DFT results

TaAu (P4/mmm) was studied in WC, where its lowest zone-centre optic mode frequency (negative when imaginary) equals 109.6 cm⁻¹.
rocksalt calcium oxide was studied in AFQMC, where its atomic volume equals 14 Å^3/atom. As measured, it has a volume of 13.92 Å³/atom (298 K, diffraction).
Within PET-OMAD-S (machine-learned potential), CaLa2Hg3 (P4/mmm) (remark: without LO-TO splitting) is found to have an ω_max(Γ) of 156 cm⁻¹.
tetragonal GaAl₃N₄ (No. 115) (+1% (100) biaxial strain) was studied in r²SCAN, where its atomic volume equals 11 Å^3/atom.